DFT results

1. GaAl6P4As3 in R3m: HSE06 calculated smallest direct gap 2.533 eV
2. C22H10Cl4N2 in P-1, at 2 GPa: r2SCAN+D3(BJ) calculated smallest direct gap 1.435 eV
3. C14H16N2S6 in P-1, at 4 GPa: HSE06+D3(BJ) calculated smallest direct gap 1.853 eV
4. MgGeAs2 in I-42d, +1.2% biaxial strain in the (100) plane: r²SCAN calculated smallest direct gap 1.132 eV
5. antiperovskite Ca3SnO in Pm-3m, +1.5% (110) biaxial strain, out-of-plane dimension fixed: HSE06 calculated smallest direct gap 0.450 eV, energy relative to the unstrained cell 4.156 meV/atom, mean in-plane stress, positive in tension 2.140 GPa
6. ScWN3 in R3c, on the lattice of YWN3: HSE06 calculated smallest direct gap 2.488 eV
7. tetragonal CHN in I4mm: mBJ calculated smallest direct gap 8.243 eV
8. cubic perovskite LaAlO3, -2% equibiaxial strain in (001): HSE06@PBE calculated smallest direct gap 5.053 eV [experiment: unstrained LaAlO3 (perovskite, R-3c): band gap = 5.6 eV]
9. C20H8S2 in P2_1/c: PBEsol+D3(BJ) calculated smallest direct gap 2.099 eV
10. Ta2O5 in Pnma: HSE06 calculated smallest direct gap 4.253 eV, median energy of the optical transitions 9.037 eV [experiment: Ta2O5 (Amm2): band gap = 4.0 eV (powder, diffuse reflectance)]
11. InGa3P2Sb2 in Cmm2, uniaxial strain ∥ [100]: +3%, transverse dimensions constant: N12 (remark: doubtful: the gap is so narrow that the bands may be crossed or inverted) calculated smallest direct gap 0.023 eV
12. Cu2ZnCdGa2S6 in P1, -1.2% biaxial strain in the (001) plane: GW (G0W0@PBE) calculated smallest direct gap 1.084 eV
13. InNbO4 in P2/c, -1% equibiaxial strain in (001): HSE06 calculated smallest direct gap 5.088 eV, energy relative to the unstrained cell 2.486 meV/atom, mean in-plane stress, positive in tension -3.038 GPa
14. ZrPt2S4Te2 in C2/m: MVS calculated smallest direct gap 0.187 eV
15. ZrCl2 in Fmm2: rVV10 calculated smallest direct gap 1.358 eV
16. bromellite (BeO), sheared by +3.6% between the [11-20] and [1-100] axes: PBEsol calculated smallest direct gap 7.503 eV [experiment: unstrained BeO (P63mc): band gap = 10.6 eV]